First-principles data

- Ag2InGaSeS3 in P1: HSE06 calculated smallest direct band-gap energy Eg,dir 1.66 eV
- GaInCu2Te4 in I-4, tetragonal: HSE06 calculated smallest direct band-gap energy Eg,dir 1.21 eV, calculated density 5.86 g/cm^3, formation energy ΔEcp relative to the most competing phases 4 meV/atom [measured: GaInCu2Te4 (alloy, I-42d): band gap = 1.27 eV (film, optical absorption)]
- Ga2Cu2SeS3 in C2, monoclinic: HSE06 calculated smallest direct band-gap energy Eg,dir 1.99 eV [measured: CuGaS1.5Se0.5 (alloy, I-42d): optical gap = 2.14 eV (absorption)]
- BiCuOSe in P4/nmm: HSE06 calculated smallest direct band-gap energy Eg,dir 1.24 eV, calculated Eg (with SOC) 0.71 eV [measured: band gap = 0.8 eV (ZrSiCuAs type, approximate)]
- Sr2AlNbO6 in Fm-3m: HSE06 calculated smallest direct band-gap energy Eg,dir 4.61 eV, calculated Eg (with SOC) 4.58 eV, calculated density 5.54 g/cm^3, formation energy ΔEcp relative to the most competing phases -30 meV/atom
- Sn4(CO3)I6·H2O in P2_1/m, monoclinic: HSE06 calculated smallest direct band-gap energy Eg,dir 2.81 eV
- Sb6O8Se in R-3, rhombohedral: HSE06 calculated smallest direct band-gap energy Eg,dir 2.88 eV, calculated Eg (with SOC) 2.66 eV, calculated density 5.64 g/cm^3, formation energy ΔEcp relative to the most competing phases 85 meV/atom
- CuLuO3 in Pnma, orthorhombic: HSE06 calculated smallest direct band-gap energy Eg,dir 1.83 eV, calculated density 8.66 g/cm^3, formation energy ΔEcp relative to the most competing phases 122 meV/atom
- Ruddlesden–Popper Zr2Ba3O7: r2SCAN calculated smallest direct band-gap energy Eg,dir 3.83 eV, calculated Eg (with SOC) 3.72 eV
- Ca2SnO4 in Pbca: HSE06 calculated smallest direct band-gap energy Eg,dir 4.81 eV, calculated density 4.61 g/cm^3, formation energy ΔEcp relative to the most competing phases 37 meV/atom [measured: Ca2SnO4 (Pbam): band gap = 5.05 eV]
- Er2MgSe4 in Fd-3m: HSE06 (remark: 4f levels left out) calculated smallest direct band-gap energy Eg,dir 2.18 eV
- Al2SeO6 in P42/mnm: HSE06 calculated smallest direct band-gap energy Eg,dir 3.49 eV
- alpha-GaPO4: HSE06 calculated smallest direct band-gap energy Eg,dir 6.77 eV [measured: band gap = 7.1 eV]
- K2Te3 in Pnma, orthorhombic: HSE06 calculated smallest direct band-gap energy Eg,dir 1.52 eV, calculated Eg (with SOC) 1.23 eV
- SnTi2O6 in P-31m, trigonal: r2SCAN+U+rVV10 calculated smallest direct band-gap energy Eg,dir 2.94 eV
- Bi2CaTe4 in R-3m, rhombohedral: HSE06 calculated smallest direct band-gap energy Eg,dir 1.61 eV, calculated Eg (with SOC) 0.53 eV, calculated density 6.39 g/cm^3, formation energy ΔEcp relative to the most competing phases 23 meV/atom
- ErTl3Se3 in P2_1/m, monoclinic: HSE06 (remark: 4f levels left out) calculated smallest direct band-gap energy Eg,dir 2.01 eV, calculated Eg (with SOC) 1.26 eV
- Ag3NSeO3 in R3c, rhombohedral: HSE06 calculated smallest direct band-gap energy Eg,dir 2.23 eV, calculated Eg (with SOC) 2.03 eV, calculated density 6.14 g/cm^3, formation energy ΔEcp relative to the most competing phases 334 meV/atom
- CaMgGeO4 in Pnma: HSE06 calculated smallest direct band-gap energy Eg,dir 5.56 eV
- K4Zr5O12 in P-3m1: HSE06 calculated smallest direct band-gap energy Eg,dir 4.64 eV, calculated Eg (with SOC) 4.64 eV
- PbSrBr2F2 in P4mm, tetragonal: HSE06 calculated smallest direct band-gap energy Eg,dir 4.37 eV, calculated Eg (with SOC) 3.80 eV, calculated density 6.04 g/cm^3, formation energy ΔEcp relative to the most competing phases 64 meV/atom
- BiSc3Nb4P8O48S4 in P1, triclinic: r2SCANh calculated smallest direct band-gap energy Eg,dir 3.91 eV, calculated Eg (with SOC) 3.88 eV, calculated density 3.13 g/cm^3, formation energy ΔEcp relative to the most competing phases 42 meV/atom
- Zr5Sc2O13 in R3, rhombohedral: HSE06 calculated smallest direct band-gap energy Eg,dir 5.56 eV, calculated Eg (with SOC) 5.45 eV
- Ag2MgSiS4 in Pc: HSE06 calculated smallest direct band-gap energy Eg,dir 3.28 eV, calculated Eg (with SOC) 3.14 eV
- NbLi7O6 in P1, triclinic: HSE06 calculated smallest direct band-gap energy Eg,dir 5.62 eV, calculated Eg (with SOC) 5.42 eV
- orthorhombic TaAgO3 in Cmcm, orthorhombic: HSE06 calculated smallest direct band-gap energy Eg,dir 3.36 eV, calculated density 9.19 g/cm^3, formation energy ΔEcp relative to the most competing phases 9 meV/atom [measured: TaAgO3 (perovskite type): density = 9.244 g/cm³ (X-ray cell volume)]
- ErCu3S3 in R-3: HSE06 (remark: 4f levels left out) calculated smallest direct band-gap energy Eg,dir 2.53 eV, calculated Eg (with SOC) 2.45 eV
- AlSrSiN3 in P2_1, monoclinic: HSE06 calculated smallest direct band-gap energy Eg,dir 4.76 eV, calculated density 4.20 g/cm^3, formation energy ΔEcp relative to the most competing phases 6 meV/atom [measured: AlSrSiN3 (orthorhombic, Cmc21): density = 4.145 g/cm³ (calculated from X-ray cell)]
- alpha-Cd3P2 in P42/nmc: HSE06 calculated smallest direct band-gap energy Eg,dir 0.67 eV [measured: band gap = 0.55 eV (tetragonal, low (cryogenic) temperature)]
- SrTa2O6 in Pnma: r2SCANh calculated smallest direct band-gap energy Eg,dir 4.68 eV, calculated Eg (with SOC) 4.65 eV, calculated density 7.68 g/cm^3, formation energy ΔEcp relative to the most competing phases -30 meV/atom [measured: band gap = 4.4 eV (orthorhombic), band gap = 4.4 eV (powder, diffuse-reflection absorption spectroscopy)]
- AlGeSe in R-3m, rhombohedral: HSE06 calculated smallest direct band-gap energy Eg,dir 1.43 eV
- MnAs2O6 in P-31m, trigonal: HSE06 calculated smallest direct band-gap energy Eg,dir 3.76 eV, calculated Eg (with SOC) 3.65 eV